{"compound": "beta-MgCl2", "space_group": "P-3m1", "system": "sheet, 3 layers", "method": "PBE0", "calculated band-gap energy [eV]": 7.7, "lab value": "bulk MgCl2 (R-3m): band gap = 9.2 eV"}
{"compound": "wurtzite CdO", "space_group": "P63mc", "system": "(10-10) surface, 6.3 Å film", "method": "PBE+D3(BJ)", "calculated band-gap energy [eV]": 0.7, "lab value": "bulk CdO (rocksalt, Fm-3m): band gap = 0.84 eV (300 K, indirect)"}
{"compound": "3R-MoTe2", "space_group": "R3m", "system": "sheet, 3 layers", "method": "HSE06@PBE", "calculated band-gap energy [eV]": 1.3, "lab value": "MoTe2 (P63/mmc): optical gap = 1.19 eV (film, 1 layer, 2 K, photoluminescence)"}
{"compound": "monoclinic BaSO3", "space_group": "P21/m", "method": "HSE06@PBE", "calculated band-gap energy [eV]": 5.8}
{"compound": "monoclinic ordered Sb2S1.5Te1.5", "space_group": "Cm", "system": "freestanding sheet, 1 layer", "method": "PBE+D3", "calculated band-gap energy [eV]": 0.9}
{"compound": "diamond cubic Si(111) slab", "space_group": "Fd-3m", "system": "15.8 Å film, hydrogen-capped", "method": "PBEsol", "calculated band-gap energy [eV]": 0.8, "lab value": "bulk Si (cubic, Fd-3m): band gap = 1.12 eV (298 K)"}
{"compound": "α-ThSi2(110) slab", "system": "7.2 Å film", "method": "r2SCAN+SOC", "calculated band-gap energy [eV]": 0.0, "lab value": "bulk ThSi2 (ThSi2 type (tI12), I41/amd): band gap = 0 eV (a metal, no gap)"}
{"compound": "1T-CrTe2", "system": "freestanding sheet, 1 layer", "method": "PW91", "calculated band-gap energy [eV]": 0.0}
{"compound": "Sn2Hf2Te3SSe4", "system": "freestanding sheet", "method": "WC", "calculated band-gap energy [eV]": 0.0}
{"compound": "Mg3Al4", "space_group": "C2/m", "method": "LDA", "calculated band-gap energy [eV]": 0.0}
{"compound": "rhombohedral magnesium scandium gallium oxide (MgScGaO4)", "space_group": "R3m", "system": "(11-20)-oriented surface, 6.6 Å film", "method": "revTPSS", "calculated band-gap energy [eV]": 3.4}
{"compound": "rhombohedral MoS2", "system": "freestanding sheet, 1 layer", "method": "LDA", "calculated band-gap energy [eV]": 1.8}
{"compound": "tetragonal intermetallic RuAl2(110) slab", "space_group": "I4/mmm", "system": "8.8 Å film", "method": "HSE06", "calculated band-gap energy [eV]": 0.0, "lab value": "bulk RuAl2 (Fddd): band gap = 0.3 eV (polycrystal, 95% dense, Arrhenius fit of resistivity above 500 K)"}
{"compound": "tetragonal ordered Sc0.5Al0.5N(001) slab", "space_group": "I41/amd", "system": "4.2 Å film", "method": "PBEsol", "calculated band-gap energy [eV]": 1.1}
{"compound": "monoclinic ordered RuGe0.5Si0.5", "space_group": "P21", "method": "PBE", "remark": "doubtful: the gap is so narrow that the bands may be crossed or inverted", "calculated band-gap energy [eV]": 0.1, "lab value": "RuGe0.5Si0.5 (alloy, P213): band gap = 0.2 eV (electrical transport)"}
{"compound": "TaMoSe4", "space_group": "Cm", "system": "sheet, 3 layers", "method": "r2SCAN+rVV10", "calculated band-gap energy [eV]": 0.0}
{"compound": "B4 MgO(11-20) slab", "system": "16.5 Å film", "method": "HSE06", "calculated band-gap energy [eV]": 4.7, "lab value": "bulk MgO (magnesia, Fm-3m): band gap = 7.8 eV"}
{"compound": "trigonal cadmium mercury zinc sulfide (CdHgZnS3)", "space_group": "P3m1", "system": "(11-20)-oriented surface, 8.2 Å film", "method": "revPBE", "calculated band-gap energy [eV]": 1.5}
{"compound": "monoclinic intermetallic W3Mo4", "space_group": "C2/m", "method": "PBE", "calculated band-gap energy [eV]": 0.0}
{"compound": "rhombohedral BiSbSe3", "space_group": "R3m", "system": "freestanding sheet, 1 layer", "method": "HSE06", "calculated band-gap energy [eV]": 1.2}
{"compound": "SnSi2Ge3", "space_group": "Pmn21", "method": "HSE06@PBE", "remark": "doubtful: the step to a band edge, which was taken from another method's bands, may not hold here", "calculated band-gap energy [eV]": 0.8}
{"compound": "monoclinic PtSnS2Se2", "space_group": "Pm", "system": "freestanding sheet, 2 layers", "method": "HSE06@PBE", "calculated band-gap energy [eV]": 1.5}
{"compound": "AlBN2", "space_group": "P3m1", "system": "(11-20) surface, 8.6 Å film", "method": "HSE06@PBE", "calculated band-gap energy [eV]": 3.9}
{"compound": "hexagonal ReSTe", "space_group": "P63mc", "system": "freestanding sheet, 4 layers", "method": "LDA", "calculated band-gap energy [eV]": 0.0}